| Crystal | Symmetry | Functional | Result | lab value |
|---|---|---|---|---|
| tetragonal LaTl$_{9}$Te$_{6}$ | I4/m, no. 87 | r²SCAN+rVV10 | calculated energy gap 0.71 eV | - |
| tetragonal MnLaH$_{3}$ | P4/mmm, no. 123 | DFT (r2SCAN) | magnetization M 0.00 Bohr magnetons per atom | - |
| orthorhombic CoNaF$_{3}$ | Pnma, no. 62 | DFT (PBE) | calculated energy gap 0.67 eV | - |
| orthorhombic Al$_{5}$NiSc$_{3}$ | Imma, no. 74 | DFT (r2SCAN) | ρ$_{calc}$ 3.56 g/cm^3; energy relative to competing phases -1 meV/atom; E$_{coh}$ 4.44 eV/atom; Fermi-level density of states 0.70 per eV per atom | - |
| orthorhombic TiHfBa$_{2}$O$_{6}$ | Amm2, no. 38 | DFT (r2SCAN) | magnetization M 0.00 Bohr magnetons per atom | - |
| tetragonal WHfRa$_{2}$O$_{6}$ | P4/mbm, no. 127 | r²SCAN+U | ρ$_{calc}$ 10.35 g/cm^3 | - |
| monoclinic MoO(OH)$_{2}$·H$_{2}$O | Pc, no. 7 | r²SCAN+U+rVV10 | ρ$_{calc}$ 3.80 g/cm^3; energy relative to competing phases 94 meV/atom | - |
| monoclinic Fe(OH)Cl$_{2}$·H$_{2}$O | P2$_{1}$, no. 4 | r²SCAN+rVV10 | volume per atom 13.3 Å³/atom | - |
| BaYAgSe3 | Cmcm | r²SCAN+rVV10 | volume per atom 26.7 Å³/atom | volume = 26.36 Å³/atom (diffraction) |
| YThW2N6 | Imm2 | DFT (r2SCAN) | Fermi-level density of states 0.15 per eV per atom | - |
| PdAs2 | Pa-3 | DFT (r2SCAN) | ρ$_{calc}$ 7.77 g/cm^3; energy relative to competing phases -102 meV/atom; E$_{coh}$ 3.62 eV/atom; Fermi-level density of states 0.14 per eV per atom | density = 7.9 g/cm³ |
| CsIF4 | I4/mcm | hybrid DFT (HSE06) | calculated E$_{g}$ (direct) 4.81 eV; ρ$_{calc}$ 3.73 g/cm^3; energy relative to competing phases -63 meV/atom | - |